{"formula": "Sn3Si5", "sg": "C2/c", "case": "-1.2% uniaxial strain along [100]", "xc": "DFT-LDA", "calculated smallest direct gap [eV]": 0.572}
{"formula": "HfSnS2Se2", "sg": "P3m1", "xc": "PBEsol0", "calculated smallest direct gap [eV]": 2.753}
{"formula": "ordered Cd0.5Zn0.5O", "sg": "R3m", "case": "+1% equibiaxial strain in (0001)", "xc": "PBEsol0", "calculated smallest direct gap [eV]": 1.937}
{"formula": "4H diamond (carbon)", "xc": "GW (G₀W₀@PBEsol)", "calculated smallest direct gap [eV]": 7.003, "experiment": "C (diamond, Fd-3m): smallest direct gap 7.3 eV (298 K)"}
{"formula": "PbBr2", "sg": "P-3m1", "xc": "HSE06@PBE", "calculated smallest direct gap [eV]": 3.230, "experiment": "PbBr2 (Pnma): optical gap 3.97 eV (8 K, polarized reflectance)"}
{"formula": "omeiite (OsAs2)", "xc": "GLLB-SC", "calculated smallest direct gap [eV]": 1.498}
{"formula": "Ga2AlAs3", "sg": "P3m1", "xc": "HSE06@PBE", "calculated smallest direct gap [eV]": 1.728}
{"formula": "In2PAs", "sg": "P-4m2", "case": "-3% biaxial strain in the (001) plane", "xc": "HSE", "calculated smallest direct gap [eV]": 0.704}
{"formula": "ordered In0.5Al0.5P", "sg": "P3m1", "case": "-2% equibiaxial strain in (11-20)", "xc": "PBE0@PBE", "calculated smallest direct gap [eV]": 2.906, "experiment": "In0.5Al0.5P (zincblende random alloy, F-43m): smallest direct gap 2.6 eV (film, low-temperature optical absorption)"}
{"formula": "zinc-blende ZnSe", "sg": "F-43m", "xc": "HSE06@PBE", "calculated smallest direct gap [eV]": 2.113, "experiment": "band gap 2.67 eV (cubic, 300 K)"}
{"formula": "scheelite-type yttrium tantalate", "xc": "GGA-PBEsol", "calculated smallest direct gap [eV]": 4.596, "experiment": "YTaO4 (C2/c): optical gap 5.0 eV (single crystal, absorption edge from Tauc plots of polarized transmittance)"}
{"formula": "AlIn2GaN4", "sg": "Cm", "case": "+0.75% shear strain between [010] and [100]", "xc": "TPSS", "calculated smallest direct gap [eV]": 0.654}
{"formula": "hafnium orthosilicate (HfSiO4)", "sg": "P6_3mc", "case": "in the unit cell of GeSiO4", "xc": "mBJ", "calculated smallest direct gap [eV]": 9.301}
{"formula": "Sc2InN3", "sg": "P-3m1", "case": "-1% uniaxial strain along [0001]", "xc": "HSE", "calculated smallest direct gap [eV]": 3.385}
{"formula": "indium monotelluride (InTe)", "case": "two-dimensional (2D) nanosheet", "xc": "HSE", "calculated smallest direct gap [eV]": 2.464}
{"formula": "wurtzite cadmium selenide", "case": "uniaxial strain ∥ [0001]: -1%", "xc": "DFT-LDA", "calculated smallest direct gap [eV]": 0.496, "experiment": "unstrained CdSe (α, P63mc): band gap 1.74 eV (298 K)"}